Computed values

Gd2W4O15 (space group No. 14) / r²SCAN / electron effective mass perpendicular to the ab plane: 5.7 mₑ / me*[010]: 7.9 mₑ / electron effective mass me* along the a direction: 18 mₑ
KSrCrF6 (space group No. 163) / r²SCAN+U / average Bader charge of K: 0.91 e / average Bader charge of Sr: 1.74 e / average Bader charge of Cr: 2.05 e / average Bader charge of F: -0.78 e
Sc2Ti4O9 (space group No. 9) / r²SCAN+U / Sc 3d orbital occupancy per atom: 1.2 / scandium 3d band centre (filled states only, valence band top at zero): -5.37 eV / Ti 3d orbital occupancy per atom: 2.1 / titanium 3d band centre (filled states only, valence band top at zero): -3.42 eV / O 2p orbital occupancy per atom: 5.0 / oxygen 2p band centre (filled states only, valence band top at zero): -4.95 eV
LaYAu2Si2 (space group No. 164) / r²SCAN / PDOS(EF) of lanthanum 5d orbitals per eV per atom of La: 0.82 / PDOS(EF) of lanthanum 4f orbitals per eV per atom of La: 0.043 / PDOS(EF) of yttrium 4d orbitals per eV per atom of Y: 0.54 / PDOS(EF) of gold 5d orbitals per eV per atom of Au: 0.049 / PDOS(EF) of silicon 3p orbitals per eV per atom of Si: 0.17
Ni3Ir2Cu (space group No. 70) / r²SCAN / magnetization M: 0.44 μB per atom
Sc8CoIn3 (space group No. 186) / r²SCAN / In 5p orbital occupancy per atom: 2.9 / occupied In 5p band center relative to the Fermi level: -1.92 eV
WNiPd (space group No. 63) / r²SCAN / distance between the nearest tungsten and nickel atoms: 2.53 Å / distance between the nearest tungsten and palladium atoms: 2.64 Å
Bi5O7I (space group No. 73) / r²SCAN with spin–orbit coupling / SOC-corrected r2SCAN band gap: 2.56 eV; vs experiment: band gap = 2.59 eV (orthorhombic, powder, UV-Vis diffuse reflectance)
Rb2RaBr4 (space group No. 122) / r²SCAN+rVV10 / hole effective mass in the ab plane: 4.1 mₑ / c-axis hole mass mh,c: 5.6 mₑ
Sn3SeS3 (space group No. 63) / r²SCAN+rVV10 / rigidity modulus: 21.2 GPa / E-modulus: 54.8 GPa / ν: 0.30 / ρ: 5.08 g/cc / bulk modulus (K): 44.2 GPa / universal anisotropy factor AU: 2.1
Ba2AuGa2 (space group No. 15) / r²SCAN / CIE 1976 lightness: 75 / CIELAB a*: 2 / CIELAB b*: 1 / chroma (C*ab): 2
Sr2AuZn4Ga3 (space group P-4m2) / r²SCAN / plasma frequency: 5.18 eV / Fermi velocity vF (rms): 6.77 ×10⁵ m/s / bulk resistivity × electron mean free path: 14.0 ×10⁻¹⁶ Ω m² / ωp,min: 4.16 eV / maximum plasma frequency: 5.62 eV / product of bulk resistivity and mean free path (ρ0λ) along the optimal axis: 11.8 ×10⁻¹⁶ Ω m²